{"compound": "KIn3As2Te2", "space_group": "P-4m2", "method": "PBEsol", "remark": "doubtful: the cell is unstable against strain in DFT", "elastic stiffness constant C11 [GPa]": 59.87, "elastic stiffness constant C12 [GPa]": 11.03, "elastic stiffness constant C13 [GPa]": 24.85, "elastic stiffness constant C33 [GPa]": 55.61, "elastic stiffness constant C44 [GPa]": -42.64}
{"compound": "Mg4PdIn", "space_group": "I422", "method": "PBEsol", "B0 [GPa]": 58}
{"compound": "ordered Sn0.1Ge0.1Si0.8", "space_group": "Cm", "method": "HSE06", "remark": "doubtful: it includes the strain energy of another functional's geometry", "ΔE_mix vs. C2/m GeSi4 and C2/m SnSi4 [meV per atom]": 5.221}
{"compound": "TaMnCoAl", "space_group": "F-43m", "system": "at 3 GPa", "method": "r2SCAN", "lowest zone-center optical phonon frequency (negative if imaginary) [1/cm]": 219.6, "directionally averaged lattice thermal conductivity κL at 300 K [W/mK]": 28.68, "orientation-averaged phonon thermal conductivity at 300 K for isotopically pure material [W/mK]": 28.68}
{"compound": "V6WPt", "space_group": "I4/mmm", "method": "MACE-MPA-0 (machine-learned potential)", "B0 [GPa]": 238}
{"compound": "HfTi3Cu2", "space_group": "P4mm", "method": "PBEsol", "B0 [GPa]": 135}
{"compound": "BaPtAl3", "space_group": "I4mm", "method": "r²SCAN+SOC", "near-Fermi-level density of states (DOS, window half-width ≈ 0.2 eV) [states/eV per atom]": 0.482}
{"compound": "NbAlCo4", "space_group": "F-43m", "method": "HSE06", "remark": "doubtful", "volume [Å^3/atom]": 13.4}
{"compound": "In2Si", "space_group": "I4/mcm", "system": "with the lattice vectors of In2Al", "method": "optB88-vdW", "theoretical energy band gap [eV]": 0.00}
{"compound": "ordered Hf0.5Ti0.5Al", "space_group": "P4/mmm", "method": "LDA", "remark": "without LO-TO splitting", "highest-frequency Γ mode without LO–TO splitting [1/cm]": 315}
{"compound": "SrAg2Se2", "space_group": "P-3m1", "system": "with the lattice vectors of SrAg2S2", "method": "PBEsol", "lowest zone-center optical phonon frequency (negative if imaginary) [1/cm]": 67.35}
{"compound": "LaIn2Ge2", "space_group": "P-3m1", "method": "HSE06", "volume [Å^3/atom]": 26.0}
{"compound": "IrPd", "space_group": "P-6m2", "method": "PET-OMat-S (machine-learned potential)", "B0 [GPa]": 239}
{"compound": "Ti4O", "space_group": "Pm-3m", "method": "r2SCAN", "volume [Å^3/atom]": 14.3}
{"compound": "SrCuZnGa", "space_group": "R3m", "method": "PET-OMat-S (machine-learned potential)", "G_Hill [GPa]": 21.06, "Young's modulus (Voigt–Reuss–Hill average) [GPa]": 54.12, "elastic stiffness constant C11 [GPa]": 95.39, "elastic stiffness constant C12 [GPa]": 36.76, "elastic stiffness constant C13 [GPa]": 15.56, "elastic stiffness constant C33 [GPa]": 64.10}
{"compound": "FePbF6", "space_group": "R-3", "method": "PBEsol", "transverse acoustic velocity vT in polycrystalline form [km s⁻¹]": 2.199, "elastic-constant Debye temperature TD [K]": 274.6}
{"compound": "Pd2InHf", "space_group": "Cmmm", "method": "PBEsol", "near-Fermi-level density of states (DOS, window half-width ≈ 0.4 eV) [states/eV per atom]": 0.495}
{"compound": "BeZn3Se4", "space_group": "Pm", "system": "+2.4% biaxial strain parallel to (010)", "method": "r²SCAN0", "theoretical direct gap Eg,dir [eV]": 3.587}
{"compound": "BaMg5P4", "space_group": "P-3m1", "system": "+1.5% uniaxial strain parallel to [1-100]", "method": "DD-r²SCANH", "theoretical direct gap Eg,dir [eV]": 2.479}
{"compound": "ilmenite nickel(II) titanate", "space_group": "R-3", "system": "-1% uniaxial strain parallel to [0001]", "method": "rVV10+U+SOC", "remark": "not the ground state", "magnetic moment [μ_B/atom]": 0.40, "lab value": "unstrained NiTiO3 (R-3): saturation moment per atom 0.446 μB (in a saturating field, 1.5 K, pulsed-field magnetisation)"}
{"compound": "V4NbGe4", "space_group": "I4/m", "method": "PET-OMat-S (machine-learned potential)", "remark": "without LO-TO splitting", "highest-frequency Γ mode without LO–TO splitting [1/cm]": 278}
{"compound": "chalcopyrite magnesium silicon arsenide", "system": "applied [001]–[100] shear of +5.4%", "method": "LDA", "theoretical energy band gap [eV]": 0.98, "lab value": "unstrained MgSiAs2 (I-42d): band gap 1.83 eV"}
{"compound": "In2B3As2Sb3", "space_group": "Imm2", "method": "PBEsol", "near-Fermi-level density of states (DOS, window half-width ≈ 0.2 eV) [states/eV per atom]": 0.206}
{"compound": "Ti6HfNb2In3", "space_group": "Cmmm", "system": "+2.4% biaxial strain in the (001) plane, other dimensions held", "method": "r2SCAN", "near-Fermi-level density of states (DOS, window half-width ≈ 0.4 eV) [states/eV per atom]": 1.129, "energy relative to the unstrained structure [meV per atom]": 15.74, "avg. in-plane stress (+ = tension) [GPa]": 5.344}
{"compound": "Li2NaTaS4", "space_group": "P-42m", "system": "+4.5% biaxial strain parallel to (001)", "method": "r2SCAN", "remark": "without LO-TO splitting", "highest-frequency Γ mode without LO–TO splitting [1/cm]": 440}
{"compound": "GaAl3As3Bi", "space_group": "R3m", "method": "PET-OMAD-S (machine-learned potential)", "elastic stiffness constant C44 [GPa]": 26.87, "Poisson's ratio from the Hill-averaged bulk and shear moduli": 0.278, "isotropic aggregate VP [km s⁻¹]": 4.464, "transverse acoustic velocity vT in polycrystalline form [km s⁻¹]": 2.474, "elastic-constant Debye temperature TD [K]": 281.0}
{"compound": "CdAlSbTe", "space_group": "R3m", "system": "with the lattice vectors of CdAlBiTe", "method": "M08-HX", "theoretical energy band gap [eV]": 3.72}
{"compound": "Ni5PTe2", "space_group": "I4/mmm", "system": "with the lattice vectors of Ni5AsTe2", "method": "SG4", "near-Fermi-level density of states (DOS, window half-width ≈ 0.2 eV) [states/eV per atom]": 0.711}
{"compound": "TaRuN", "space_group": "P4/nmm", "method": "HSE06", "near-Fermi-level density of states (DOS, window half-width ≈ 0.4 eV) [states/eV per atom]": 0.289, "maximum zone-centre phonon frequency ω_max of the modelled cell [1/cm]": 649.1}
{"compound": "zirconium germanate (ZrGeO4)", "space_group": "Cmmm", "method": "rigid-ion Morse (force field)", "B0 [GPa]": 275, "lab value": "ZrGeO4 (I41/a): bulk modulus 238 GPa"}
{"compound": "rhombohedral aluminium carbide", "system": "applied [0001]–[11-20] shear of +5.4%", "method": "MACE-MPA-0+D3(BJ) (machine-learned potential)", "lowest zone-center optical phonon frequency (negative if imaginary) [1/cm]": 157.0}
{"compound": "GaAl2As3", "space_group": "Cmc21", "method": "PBEsol", "direction-averaged hole mass mh (harmonic mean) [m₀]": 0.219, "G_Hill [GPa]": 39.47, "Young's modulus (Voigt–Reuss–Hill average) [GPa]": 99.92, "Poisson's ratio from the Hill-averaged bulk and shear moduli": 0.266, "Vickers hardness (empirical model) [GPa]": 5.959}